Simulation summary

According to SG4, SnHf2SiO8 [Cmmm] has a V/N of 11 Å^3/atom.

Measurements on GaNbO4 (C2) find a volume of 12.59 Å³/atom (diffraction). According to PBEsol, gallium niobate (GaNbO4) [I-4m2, no. 119] has a V/N of 12 Å^3/atom.

According to MS1, ordered Mg0.4Cd0.6S [R3m, no. 160] (+0.75% equibiaxial strain in (0001)) has a total energy per atom referenced to zero strain of 0.762 meV/atom and an average in-plane normal stress (+ tensile, − compressive) of 0.784 GPa.

According to HSE06+D3(BJ), ordered Zr0.5Ti0.5Se2 [P2/m, no. 10] (uniaxial strain ∥ [010]: -3%, transverse dimensions constant) has a softest optical mode frequency at q = 0 (negative if unstable) of -83.83 cm^-1.

At the PBEsol level, Al2BP3 [I-4m2, no. 119] shows an elastic tensor component C33 of 197.0 GPa, an elastic tensor component C44 of 67.83 GPa, a Poisson's ratio (Voigt–Reuss–Hill average) of 0.263, an empirical Vickers hardness estimate of 8.809 GPa, a speed of sound (longitudinal, polycrystalline) of 8.474 km s⁻¹ and a transverse wave speed cT in a polycrystalline solid of 4.804 km s⁻¹.

At the r2SCAN-L level, HfAuCu4 [F-43m] shows an average DOS within approximately ±0.2 eV of the Fermi level of 0.508 states/eV per atom.

According to r2SCAN, Zn2AuBa [R3m, no. 160] has a resistivity–mean free path product in the basal plane of 12.25 10⁻¹⁶ Ω m² and a ρλ along the c-axis of 36.59 10⁻¹⁶ Ω m².

According to HSE06, L12 TiPt3 [Pm-3m] (+2% uniaxial strain along [111], other dimensions held) has an average DOS within approximately ±0.2 eV of the Fermi level of 0.201 states/eV per atom, an average electron speed at the Fermi level of 3.717 10⁵ m/s, a total energy per atom referenced to zero strain of 8.286 meV/atom and a uniaxial stress (tension positive) of 8.641 GPa.

At the PET-MAD-S 1.6 (machine-learned potential) level, Cu2RhBa [R3m, no. 160] shows a VRH shear modulus G of 25.06 GPa, a Hill-averaged Young's modulus of 66.65 GPa, an elastic tensor component C11 of 141.2 GPa, an elastic tensor component C12 of 59.48 GPa, an elastic tensor component C13 of 28.92 GPa and an elastic tensor component C33 of 93.48 GPa.

According to MACE-MPA-0+D3(BJ) (machine-learned potential), YSeCl [Pmmn, no. 59] has a V/N of 28 Å^3/atom.

At the DSH level, Sr3PBr3 [Pm-3m] (on the lattice of Ca3PBr3) shows a calculated bandgap energy of 2.4 eV.

At the HSE06 level, NiAg5 [Cmmm] (+1.5% biaxial strain in the (001) plane) (remark: without LO-TO splitting) shows a top zone-centre optical mode of 174 cm^-1.

At the PBEsol level, GaHgAg2F6 [C2/m, no. 12] shows a V/N of 13 Å^3/atom.

At the WC level, MoZr5 [C2/m, no. 12] (+2.4% equibiaxial strain in (001)) shows an average DOS within approximately ±0.2 eV of the Fermi level of 1.403 states/eV per atom.

According to optB86b-vdW, ZrTa3B4 [Pmm2] has an average DOS within approximately ±0.2 eV of the Fermi level of 0.231 states/eV per atom.

At the PET-OMAD-S+D3(BJ) (machine-learned potential) level, ordered AlTe0.5Se0.5 [P-6m2, no. 187] shows a softest optical mode frequency at q = 0 (negative if unstable) of -40.69 cm^-1.

At the LDA level, Al2MgSeS3 [Cm, no. 8] shows a V/N of 22 Å^3/atom.

At the mBEEF level, Pd3Sc2Mg [P4/mmm, no. 123] shows an E_f of -1.0 eV per atom.

According to r2SCAN, ZnPd2Ti [P4/mmm, no. 123] has a V/N of 15 Å^3/atom.

According to PBEsol, VRuSi [P63/mmc] has an E_f of -0.5 eV per atom.

At the HSE06 level, TlNa2KBrCl3 [Pm, no. 6] shows a calculated Eg^dir of 4.710 eV.

According to r2SCAN, Al2TaTi3C2 [P3m1, no. 156] has a length of lattice vector a of 3.053 Å, a lattice parameter c of 13.80 Å, a D_calc of 6.001 g/cm³ and a mean nearest-neighbour distance of 2.304 Å.

According to LDA, PbCaTe2 [R-3m, no. 166] has a softest optical mode frequency at q = 0 (negative if unstable) of 62.14 cm^-1.

At the DSH level, AlGa2InO6 [R-3, no. 148] shows a calculated bandgap energy of 5.9 eV.